Simulation summary

Compound & Space group & System & Theory & Remark & Result & measured \\
\hline
CaMgTi2O6 & R3 & - & HSE06 hybrid DFT & - & theoretical widest gap near the Fermi level 5.331 eV; theoretical gap between filled and empty levels 5.331 eV & - \\
alpha-Bi$_{2}$Se$_{3}$ & - & Sc dopant on a Bi site, x_Sc = 25% & HSE06 hybrid DFT & - & theoretical widest gap near the Fermi level 1.186 eV; theoretical gap between filled and empty levels 1.186 eV & undoped Bi2Se3 (tetradymite, R-3m): band gap = 0.27 eV (298 K) \\
ordered Mg$_{0.25}$Zn$_{0.75}$O & Pm & N dopant on an O site (site 4 of 4), x_N = 12.5% & HSE06 hybrid DFT & doubtful & theoretical widest gap near the Fermi level 1.054 eV & Mg0.25Zn0.75O (alloy, wurtzite, P63mc): band gap = 3.8 eV (film, 300 K, optical absorption) \\
In$_{2}$S$_{3}$ & - & sheet & HSE12 & - & theoretical widest gap near the Fermi level 3.134 eV; theoretical gap between filled and empty levels 3.134 eV & - \\